First-principles data

Calculations on ScInSe2 in R3m with HSE06 yield a calculated lowest direct band-gap energy E_dir of 1.859 eV.
With MS-B86bl, we obtain for the ZrS2 (001) surface in Fd-3m (12.9 Å thin film) a calculated lowest direct band-gap energy E_dir of 0.808 eV.
With HSE06, we obtain for SrCa2O3 in P-3m1 a calculated lowest direct band-gap energy E_dir of 5.319 eV.
With HSE06+D3, we obtain for a two-dimensional structure of Hf3S3Se2Te in R3 (1-layer-thick film) a calculated lowest direct band-gap energy E_dir of 2.061 eV.
With HSE06@PBE, we obtain for the SnO2 (001) surface in Fd-3m (4.5 Å thin film) a calculated lowest direct band-gap energy E_dir of 2.827 eV. Experimentally, SnO2 (P42/mnm) has a band gap of 3.5 eV (n-type electrode).
Calculations on the K2Se5 (110) surface in C2/m (12.3 Å thin film) with GW (G0W0 from r2SCAN) yield a calculated lowest direct band-gap energy E_dir of 2.740 eV.
Calculations on the (10-10) surface of Na3Ba3PBi2 in P-62m (7.2 Å film) with HISS yield a calculated lowest direct band-gap energy E_dir of 0.564 eV.
Calculations on the (10-11) surface of ilmenite-type MgGeO3 in R-3 (4.1 Å film) with HSE06 yield a calculated lowest direct band-gap energy E_dir of 4.726 eV. In experiments on bulk MgGeO3 (Pbca), the optical gap is 5.68 eV (polycrystal, 295 K, diffuse reflectance).
With SCAN, we obtain for Pb3Se2Te in P2/m a calculated lowest direct band-gap energy E_dir of 0.411 eV.
With HISS, we obtain for the antifluorite Rb2O (110) surface in Fm-3m (19.0 Å thin film) a calculated lowest direct band-gap energy E_dir of 2.242 eV.
With HSE06, we obtain for the (100) surface of K2CaSn2S4 in C2/m (13.0 Å film) a calculated lowest direct band-gap energy E_dir of 1.790 eV.
With HISS, we obtain for the Rb2AgBiCl6 (100) surface in I4/m (7.3 Å thin film) a calculated lowest direct band-gap energy E_dir of 4.497 eV.
With r2SCAN+D3(BJ)-ATM, we obtain for the Ga2BP3 (11-20) surface in P3m1 (5.4 Å thin film) (remark: doubtful: the gap is so narrow that the bands may be crossed or inverted) a calculated lowest direct band-gap energy E_dir of 0.272 eV.
With HSE06, we obtain for the CaCO3-IIIb (010) surface (12.1 Å thin film) a calculated lowest direct band-gap energy E_dir of 6.382 eV.
Calculations on the (11-20) surface of SrCu2Se2 in P-3m1 (10.3 Å film) with r²SCAN yield a calculated lowest direct band-gap energy E_dir of 1.168 eV.
With PBEsol, we obtain for the (010) surface of Cd2SeTe in Cm (6.7 Å film) a calculated lowest direct band-gap energy E_dir of 1.686 eV.
Calculations on the BaSrMgAs2 (100) surface in Cmc2_1 (6.8 Å thin film) with HLE16 yield a calculated lowest direct band-gap energy E_dir of 0.999 eV.
Calculations on the (100) surface of Fr4OCl2 in I4/mmm (14.5 Å film) with N12 yield a calculated lowest direct band-gap energy E_dir of 0.325 eV.
Calculations on the Cu2HfS3 (010) surface in P2_1/m (3.6 Å thin film) with HISS yield a calculated lowest direct band-gap energy E_dir of 2.570 eV.
Calculations on the SrTiN2 (100) surface in P4/nmm (17.3 Å thin film) with HSE06 yield a calculated lowest direct band-gap energy E_dir of 2.297 eV. In the lab, bulk SrTiN2 (P4/nmm) shows a band gap of 1.63 eV (polycrystal, optical absorption edge).
Calculations on the TlF (010) surface in Pmmn (8.9 Å thin film) with HSE06 yield a calculated lowest direct band-gap energy E_dir of 4.811 eV.
With HSEsol, we obtain for the Ba3Mg2As4 (010) surface in C2/m (9.1 Å thin film) a calculated lowest direct band-gap energy E_dir of 0.761 eV.
Calculations on the (100) surface of LiRaAgAs2 in I-4m2 (9.2 Å film) with HISS (remark: doubtful) yield a calculated lowest direct band-gap energy E_dir of 0.374 eV.
Calculations on Li2TeS3 in P21/c with N12-SX yield a calculated lowest direct band-gap energy E_dir of 1.361 eV. In experiments on Li2TeS3 (P21/c), the optical gap is 1.95 eV (at an unstated temperature, from the optical absorption spectrum).